{"formula": "ZnIn2GeO6", "sg": "P-6m2", "xc": "MACE-MPA-0 (machine-learned potential)", "softest optical mode frequency at q = 0 (negative if unstable) [cm⁻¹]": 59.14}
{"formula": "trigonal InBN₂", "sg": "P3̄m1", "xc": "r²SCAN+rVV10", "crystallographic density Dx [g/cm^3]": 4.655, "avg. NN distance rNN [Å]": 1.821, "lattice parameter along the a axis [Å]": 2.606, "cell length c [Å]": 18.63, "average distance from the In site to its 3 nearest neighbors [Å]": 2.606}
{"formula": "monoclinic ordered InP₀.₃₇₅As₀.₆₂₅", "sg": "Pm", "case": "-2% biaxial strain parallel to (001)", "xc": "r2SCAN", "lattice parameter along the a axis [Å]": 7.237, "b-axis length [Å]": 4.180, "cell length c [Å]": 14.30, "crystallographic density Dx [g/cm^3]": 5.398, "avg. NN distance rNN [Å]": 2.568, "min. As–1NN distance [Å]": 2.592}
{"formula": "HfSiO4", "sg": "F-43m", "case": "on the lattice of TiSiO4", "xc": "HSE06", "calculated minimum direct energy gap [eV]": 6.512}
{"formula": "NbTeSe", "case": "sheet", "xc": "PBEsol", "work function [eV]": 4.73}
{"formula": "cubic titanium dioxide", "sg": "Fm3̄m", "xc": "PBE", "average volume per atom [Å^3/atom]": 9.4, "expt.": "TiO2 (P42/mnm): volume = 10.41 Å³/atom (diffraction)"}
{"formula": "MgZn4O5", "sg": "R-3m", "case": "-1% biaxial strain in the (0001) plane", "xc": "PBEsol", "E_strain [meV/atom]": 2.233, "⟨σ∥⟩ (tension positive) [GPa]": -3.448}
{"formula": "triclinic Si₃CO₈", "sg": "P1", "xc": "MACE-MPA-0 (machine-learned potential)", "average volume per atom [Å^3/atom]": 14.7}
{"formula": "β-MnAu", "xc": "AM05", "average volume per atom [Å^3/atom]": 15.5}
{"formula": "tetragonal ordered Al₀.₇₅In₀.₂₅N", "sg": "I4/mmm", "case": "+2.4% [001] uniaxial strain, lateral dimensions fixed", "xc": "SevenNet-l3i5 (machine-learned potential)", "E_strain [meV/atom]": 5.919, "σ (uniaxial, tension positive) [GPa]": 7.692}
{"formula": "ScAlN2", "sg": "R-3m", "xc": "LDA", "electron effective mass [m_0]": 0.35}
{"formula": "monoclinic Mn₂PI", "sg": "Cm", "case": "ε_[100] = -3%, uniaxial", "xc": "HSE06", "magnetic moment per atom [μB per atom]": 0.00}